DFT results

Sr4Bi3 in I-43d (+2.4% uniaxial strain along [111], other dimensions held) was studied in DFT-PBEsol, where its E(ε) − E(0) equals 2.375 meV/atom and its axial stress under uniaxial loading (tensile positive) equals 1.055 GPa.

AlAs₂Ga₂P in Pm was studied in GW (G0W0@PBEsol), where its calculated minimum vertical band gap equals 1.812 eV.

Within DFT (r2SCAN), LaIrSi3 in I4mm is found to have an atomic volume of 18.1 A^3/atom. Experimentally, LaIrSi3 (I4mm) has a volume of 17.99 Å³/atom (diffraction).

SnTe₄W in P-6m2 was studied in hybrid DFT (HSE06), where its calculated band gap equals 0.00 eV.

Cr₄O₉Sb₂ in Pbam was studied in PBE+U, where its atomic volume equals 13.5 A^3/atom.

Na3H6TaO7 in R3 (+2.4% biaxial strain in the (0001) plane) was studied in DFT-PBE, where its strain perpendicular to the (0001) plane equals -1.019 %.

CCd₂K₄S₂ in P4/mmm (1.5 GPa) was studied in DFT-PBEsol, where its electronic DOS in a window of about ±0.2 eV centered on the Fermi energy equals 0.420 states/eV per atom.

hexagonal nickel antimonide was studied in DFT-PBE, where its lattice parameter a equals 3.971 Å, its c lattice constant equals 5.163 Å, its mass per unit volume equals 8.501 g/cm3 and its mean nearest-neighbour distance equals 2.606 Å. When it is measured, a = 3.938 Å (breithauptite, NiAs type, X-ray diffraction) and the density is 8.639 g/cm³ (breithauptite, X-ray density).

manganese in I4/mmm was studied in DFT (LDA), where its electronic DOS in a window of about ±0.4 eV centered on the Fermi energy equals 1.423 states/eV per atom and its largest single-site spin moment (m_max) equals 1.323 Bohr magnetons. As measured, Mn (γ) has an ordered moment of 2.4 μB (for Mn, antiferromagnetic).

Within DFT (r2SCAN), Ge₆Si₅Sn in C2 (remark: without LO-TO splitting) is found to have a highest phonon wavenumber at q = 0 (without LO–TO splitting) of 409 cm-1.

Within DFT-PBE, Br₄P₄V₅ in Cm is found to have a lattice parameter a of 12.02 Å, a b lattice parameter of 6.754 Å, a c lattice constant of 8.433 Å, a mass per unit volume of 4.730 g/cm3, a mean nearest-neighbour distance of 2.396 Å and an angle β between the conventional lattice vectors a and c of 134.3 °.

Within rev-vdW-DF2, BInN₂ in Aem2 is found to have a m_h* (harmonic average over directions) of 1.138 mₑ.

O₅SnW in Pmc2₁ was studied in PET-OMAD-S (machine-learned potential), where its compression modulus equals 31 GPa.

KMnH3 in Pm-3m (spins alternating (001) planes) was studied in DFT-PBEsol (remark: doubtful), where its electronic DOS in a window of about ±0.4 eV centered on the Fermi energy equals 0.264 states/eV per atom.

cadmium metaarsenate in P-31m ((0001) plane strained biaxially by -1.5%) was studied in DFT-PBEsol, where its static dielectric constant equals 10.6.

ordered PbS₀.₅Se₀.₅ in R-3m was studied in DFT-PBE (remark: doubtful: it includes the strain energy of another functional's geometry), where its E − E(Amm2) equals -50.09 meV/atom.

ordered Mg₀.₅Cd₀.₅Se in P3m1 was studied in r²SCAN+D3(BJ), where its calculated band gap equals 1.95 eV.

A freestanding sheet of ordered In₀.₅Ga₀.₅S was studied in DFT-PBEsol (remark: doubtful), where its m_h* (harmonic average over directions) equals 4.030 mₑ.

Within DFT (r2SCAN), NiO₄Pt₃ in R-3 is found to have a net spin moment of 0.18 μB per atom.

Within DFT-PBEsol, KLiTe in P4/nmm ((001) plane strained biaxially by -2%) (remark: without LO-TO splitting) is found to have a highest phonon wavenumber at q = 0 (without LO–TO splitting) of 356 cm-1.

Mo₃S₈Sn in Imm2 was studied in PBE+D3(BJ), where its lattice parameter a equals 3.227 Å, its b lattice parameter equals 23.83 Å, its c lattice constant equals 5.797 Å, its mass per unit volume equals 4.940 g/cm3 and its mean nearest-neighbour distance equals 2.426 Å.

Within rev-vdW-DF2, BrGePPb in Pmn2₁ (biaxially strained by +2% in the (010) plane, cell otherwise fixed) is found to have an E(ε) − E(0) of 5.362 meV/atom and an average in-plane normal stress (+ tensile, − compressive) of 1.578 GPa.

Within DFT-PBEsol, FeIn₂O₆Ru in R3 (remark: doubtful: the average over energy may be far from the value at the Fermi level itself, and can even change the other way) is found to have an electronic DOS in a window of about ±0.2 eV centered on the Fermi energy of 0.740 states/eV per atom and a spin polarisation near the Fermi level of 7.94 %.

InGa2AlAs4 in R3m was studied in MACE-MPA-0 (machine-learned potential), where its formation energy per atom equals -0.34 eV atom⁻¹.

NbN in Fm-3m was studied in DFT-PBE (remark: without LO-TO splitting), where its highest phonon wavenumber at q = 0 (without LO–TO splitting) equals 384 cm-1.

rock-salt magnesium selenide in Fm-3m was studied in vdW-DF-cx, where its formation energy per atom equals -1.38 eV atom⁻¹. When MgSe (Fm-3m) is measured, the formation enthalpy is -272 kJ/mol (NaCl type (B1), 298 K).

NiAs-type titanium monosulfide was studied in PET-OMAD-S (machine-learned potential), where its atomic volume equals 14.3 A^3/atom. In the lab, it shows a volume of 15.18 Å³/atom (diffraction).

GaN₄Sc₂Y in Cm (8 GPa) was studied in DFT-PBEsol, where its longest Sc–neighbour distance in the first coordination sphere equals 2.335 Å and its ΔV/V equals -4.040 %.

Within r²SCAN+rVV10, Al₂Ni₃Ti₃ in Pm ((001) plane strained biaxially by +1%) is found to have a calculated band gap of 0.00 eV.

Within DFT-PBE, GaO₆Pb₂Sb in P4/mmm (under uniaxial strain of +0.75% in the [110] direction) is found to have a calculated minimum vertical band gap of 0.688 eV.

CoNi₃Si₄ in R3 ((0001) plane strained biaxially by -0.5%) was studied in MACE-MPA-0 (machine-learned potential), where its E(ε) − E(0) equals 0.547 meV/atom and its average in-plane normal stress (+ tensile, − compressive) equals -1.600 GPa.

Within PBE+D3(BJ), Mo₃NbSe₈ in Pm is found to have a formation energy per atom of -0.61 eV atom⁻¹.